Computed values

1. ZnWO$_{4}$ (I4$_{1}$/a): r2SCAN meta-GGA mass density 7.770 g cm⁻³, average distance from each atom to its closest neighbor 1.840 Å, a-axis length 4.814 Å, average of the 8 shortest interatomic distances from the Zn site 2.306 Å; vs measured: ZnWO4 (wolframite, P2/c): density 7.872 g/cm³ (298 K, X-ray diffraction)
2. MgCu$_{2}$SiS$_{4}$ (I-42m): PET-OMat-S (machine-learned potential) volume 19 Å^3/atom; vs measured: MgCu2SiS4 (Pmn21): volume 18.83 Å³/atom (293 K, diffraction)
3. wurtzite GaN: HSE06 hybrid DFT computed E$_{g}$^dir 3.205 eV; vs measured: band gap 3.4 eV (2H)
4. BaCuGe (P63/mmc): OFR2 DOS within ~0.2 eV of E$_{F}$ 0.728 states/eV per atom
5. CsRb$_{2}$Na$_{3}$P$_{2}$ (R-3m), fixed CsRb$_{2}$Na$_{3}$As$_{2}$ cell: revTPSS computed energy gap 0.3 eV
6. alpha-SnSe (Pnma): r²SCAN+rVV10 volume 27 Å^3/atom; vs measured: SnSe (Fm-3m): volume 27.27 Å³/atom (diffraction)
7. VS$_{2}$ (R-3m), fixed TaS$_{2}$ cell: r²SCAN+rVV10 (remark: without LO-TO splitting) highest phonon wavenumber at q = 0 (without LO–TO splitting) 357 cm⁻¹; vs measured: unstrained VS2 (P-3m1): highest zone-centre phonon 390 cm⁻¹ (powder, 5 K, far-infrared absorption in a CsI pellet)
8. PtNi$_{5}$ (P2/m): MACE-MPA-0 (machine-learned potential) maximum zone-centre vibrational frequency of the computational cell 265.7 cm⁻¹
9. TiCr$_{5}$Se$_{6}$ (P-31m): DFT (PBEsol) (remark: doubtful) B$_{0}$ 68 GPa
10. ordered AlAs$_{0.6}$Sb$_{0.4}$ (Imm2): r²SCAN0 computed energy gap 2.2 eV
11. InAl$_{2}$P$_{2}$Sb (I-4m2), under 4 GPa: r²SCANh computed E$_{g}$^dir 1.863 eV
12. CsCaP (P4/nmm): DFT (PBEsol) directionally averaged hole effective mass (harmonic mean) 1.008 m_0, G$_{VRH}$ 12.68 GPa, Hill Young's modulus E$_{H}$ 32.36 GPa, C$_{11}$ 50.16 GPa, C$_{12}$ 8.35 GPa